Benchmark for Rb2Nb2P2S11 (P21/m)

Volume
- calculated, r²SCAN+rVV10: 25.32 Å³/atom
- experiment: 25.52 Å³/atom (diffraction)